ZrN (space group P63/mmc), +0.8% biaxial strain in the (0001) plane; PBEsol; density of states within about 0.2 eV of the Fermi level: 0.259 states/eV per atom; energy relative to the unstrained cell: 2.604 meV/atom; mean in-plane stress, positive in tension: 4.691 GPa
InGa₄As₅ (space group No. 160); PET-OMat-S (machine-learned potential) (remark: without LO-TO splitting); top optical phonon: 255 cm⁻¹
SiGe₁₁ (space group No. 156), [11-20] axis strained uniaxially by -0.75%; Tersoff (force field); energy relative to the unstrained cell: 0.566 meV/atom; uniaxial stress, positive in tension: -1.077 GPa
LuScTa₂O₈ (space group No. 3); PBE; mean electron mass: 1.83 electron masses
Sc2TaVO8 (space group I-4); r2SCAN; hole mass (harmonic mean over directions): 2.249 m_e
Tl₂CoGe₂O₆ (space group No. 20); PBE+U; energy of formation: -1.68 eV per atom
Zn3InAlO6 (space group R3m), at 5 GPa; PBEsol (remark: doubtful: the gap is so narrow that the bands may be crossed or inverted); calculated band gap: 0.04 eV
W₂MoSi₄Ge₂ (space group No. 5), -3.6% biaxial strain in (001), no Poisson relaxation; LDA; energy relative to the unstrained cell: 64.17 meV/atom; mean in-plane stress, positive in tension: -23.06 GPa
RhIrO₄ (space group No. 65), under an applied pressure of 12 GPa; r2SCAN; density of states within about 0.2 eV of the Fermi level: 0.474 states/eV per atom
CoCuAl₂ (space group No. 160); PBEsol; density of states within about 0.2 eV of the Fermi level: 0.736 states/eV per atom; mean Fermi velocity: 3.422 10⁵ m/s; spin polarisation near the Fermi level: -43.35 %; largest spin moment on one atom: 0.933 μB; Drude plasma energy (mean over directions): 5.601 eV; Drude plasma energy (in the basal plane): 5.602 eV
FeSb (space group No. 63), +1% biaxial strain in (001), no Poisson relaxation; rSCAN; density of states within about 0.4 eV of the Fermi level: 0.687 states/eV per atom; largest spin moment on one atom: 2.206 μB
RbCoAlF6 (space group Imma); PBE+U; net moment: 0.00 μB per atom
TaSnS4, sheet, on the lattice of TaSnSe4; PBE (remark: without LO-TO splitting); top optical phonon: 323 cm⁻¹
Ti₂CoAl₃ (space group No. 99); PET-MAD-S 1.6 (machine-learned potential) (remark: doubtful: it relaxed to a cell whose proportions differ from the given one's by over 8%); volume: 14.6 Å³ per atom
simple cubic Sb, under an applied pressure of 3 GPa; LAK (remark: doubtful); density of states within about 0.2 eV of the Fermi level: 0.453 states/eV per atom
TaCr5N6 (space group P-6m2); PBE; density: 8.415 g/cm³; mean distance to the nearest neighbour: 2.051 Å; lattice constant a: 2.746 Å; lattice constant c: 15.86 Å; mean distance from the Cr site to its 6 nearest neighbours: 2.041 Å
InAlP₂ (space group No. 115), ε = -3% along [001], all other strain components zero; GFN1-xTB (tight binding); energy relative to the unstrained cell: 6.160 meV/atom; uniaxial stress, positive in tension: -2.792 GPa
Cd₄Se₃Te (space group No. 8); LAK; volume: 32.2 Å³ per atom
NbN (space group No. 225); LDA; density of states within about 0.2 eV of the Fermi level: 0.426 states/eV per atom; mean Fermi velocity: 9.121 10⁵ m/s
Y₂Ge₂O₅ (space group No. 164); HSE06@PBE; calculated band gap: 1.43 eV
AgLiTa₂O₆ (space group No. 65), under an applied pressure of 12 GPa; RPBE; mean electron mass: 0.40 electron masses
PtCuSn₂ (space group No. 164); PBE; elastic constant C13: 69.54 GPa; elastic constant C33: 167.2 GPa; elastic constant C44: 47.60 GPa; Poisson's ratio (Hill average): 0.346; longitudinal speed of sound in a polycrystal: 3.678 km/s; transverse speed of sound in a polycrystal: 1.784 km/s
TaNbW₂S₈ (space group No. 1), (100) plane strained biaxially by -1%; r2SCAN+D3(BJ) (remark: doubtful: the average over energy may be far from the value at the Fermi level itself, and can even change the other way); density of states within about 0.4 eV of the Fermi level: 0.383 states/eV per atom
Bi₂SbGaTe₆ (space group No. 8), (100) plane strained biaxially by +1.5%; LDA; calculated band gap: 0.00 eV
RhCo₄Al₇ (space group No. 47); SevenNet-l3i5 (machine-learned potential); lowest optical phonon at the zone centre (negative if imaginary): -38.88 cm⁻¹
Co2Ni2As3P (space group Pmm2); revTPSS; density of states within about 0.2 eV of the Fermi level: 0.600 states/eV per atom
SiSn (space group No. 51), (001) plane strained biaxially by +1.5%; PBE (remark: without LO-TO splitting); top optical phonon: 374 cm⁻¹
linnaeite (Co₃S₄), +1.5% biaxial strain in (001), no Poisson relaxation; PBE; density of states within about 0.4 eV of the Fermi level: 0.712 states/eV per atom; mean in-plane stress, positive in tension: 4.232 GPa
Ir₇Pt (space group No. 65), (010) plane strained biaxially by +1.2%; r2SCAN; lattice constant a: 5.526 Å; lattice constant b: 7.650 Å; lattice constant c: 5.530 Å; density: 21.88 g/cm³; mean distance to the nearest neighbour: 2.730 Å; shortest distance from Pt to its first shell of neighbours: 2.744 Å
BaGeF₆ (space group No. 166), (0001) plane strained biaxially by +0.8%; MACE-MPA-0 (machine-learned potential); energy relative to the unstrained cell: 0.558 meV/atom; mean in-plane stress, positive in tension: 0.741 GPa
Ti5Al2C3 (space group R-3m); r2SCAN; lattice constant a: 3.067 Å; lattice constant c: 48.49 Å; density: 4.153 g/cm³; mean distance to the nearest neighbour: 2.258 Å; shortest distance from Ti to its first shell of neighbours: 2.073 Å; longest distance from Ti to its first shell of neighbours: 2.194 Å [expt.: a = 3.064, c = 48.23 Å (powder, X-ray diffraction)]
Ga3Al4PAs6 (space group Cm); PBE; shortest distance from As to its first shell of neighbours: 2.471 Å; longest distance from As to its first shell of neighbours: 2.498 Å